First-principles data

Formula & Symmetry & System & Functional & Remark & Ionisation energy [eV] & lab value \\
\hline
MoTe2 & - & 2D form & r2SCAN & - & 4.99 & - \\
In2AlAs3 & P3m1 & (11-20) facet, 6.4 Å film & HSEsol & - & 5.56 & - \\
WMoSe4 & Pmmn & 2D form, 1 layer & LDA & - & 5.46 & - \\
Hg2STe & R3m & (11-20) facet, 8.8 Å film & PBE & - & 5.14 & - \\
Mo3WS4Se4 & R3m & 2D form, 2 layers & PBE+D3(BJ) & doubtful & 4.45 & - \\
LiInAsCl & R3m & (11-20) surface, 6.3 Å film & PBE+D4 & - & 5.02 & - \\
Cd2SSe & P63mc & (10-10) facet, 3.7 Å film & PBEsol & - & 5.63 & - \\
GeO & P4/nmm & sheet, 5 layers & rev-vdW-DF2 & - & 5.05 & - \\
InGaAlN3 & P3m1 & (11-20) surface, 8.2 Å film & PBE & - & 5.22 & - \\
Sb2Se2Te & R3m & 2D form, 2 layers & LDA & doubtful & 4.88 & - \\
K3GaP2 & C2/c & (110) facet, 14.6 Å film & optB88-vdW & - & 3.55 & - \\
zinc-blende ZnS & F-43m & (110) surface, 11.4 Å film & PBE & - & 6.02 & ionisation energy 7.5 eV ((110) face, photoemission) \\
wurtzite InSb & - & (11-20) facet, 9.4 Å film & HSE06 & - & 5.14 & InSb (F-43m): ionisation energy 4.8 eV (photoemission threshold) \\
B1 AgCl & - & (001) facet, 8.4 Å film & HSE06@PBE & - & 6.73 & AgCl (Fm-3m): ionisation energy 7.55 eV (UPS) \\
zinc-blende GaP & F-43m & (110) surface, 17.5 Å film & r2SCAN & - & 5.53 & ionisation energy 6.01 eV ((110) face) \\
HfSiO4 & Cmmm & (010) facet, 9.8 Å film & HSE06@PBE & - & 8.09 & - \\